We ran GGA-PBE on YTiO3 (space group R3c) and found that its heat of formation is -3.17 eV/atom.

When alpha-beryllium dichloride is calculated with LDA (remark: doubtful: it includes the strain energy of another functional's geometry), the heat of formation is -1.60 eV/atom. In experiments on it, the formation enthalpy is -494 kJ/mol (SiS2 type).

We ran SCAN on CaMg5W2O12 (space group P-1) (remark: doubtful: it includes the strain energy of another functional's geometry) and found that its heat of formation is -2.78 eV/atom.

We ran GGA-PBEsol on In4N3BrCl2 (space group Cm) and found that its heat of formation is -0.14 eV/atom.

We ran PBE+D3(BJ) on NbW3S4Se4 (space group R3m) and found that its heat of formation is -0.81 eV/atom.

We ran GGA-PBE on YTlGe (space group Cmcm) and found that its heat of formation is -0.39 eV/atom.

We ran SevenNet-0 (machine-learned potential) on a sheet of Ta2Sn2Se3S5 and found that its heat of formation is -0.68 eV/atom.

When CsCl-type AlIr is calculated with MACE-MPA-0 (machine-learned potential), the heat of formation is -0.96 eV/atom. Measurements on it find a formation enthalpy of -185 kJ/mol (give or take 0.018, by direct synthesis calorimetry).

When CoAl2 (space group P-3m1) is calculated with LDA (remark: doubtful: it includes the strain energy of another functional's geometry), the heat of formation is -0.24 eV/atom.

When monoclinic Sb$_3$GaSe$_4$Te$_2$ (space group Cm) is calculated with PET-MAD-S 1.6+D3(BJ) (machine-learned potential), the heat of formation is -0.29 eV/atom.

When RuPdGeSi (space group P21) is calculated with PET-MAD-S 1.6 (machine-learned potential), the heat of formation is -0.45 eV/atom.

We ran PBE+D3(BJ) on tetragonal intermetallic HfTiV$_2$Zn$_{12}$ (space group I4/mmm) and found that its heat of formation is -0.13 eV/atom.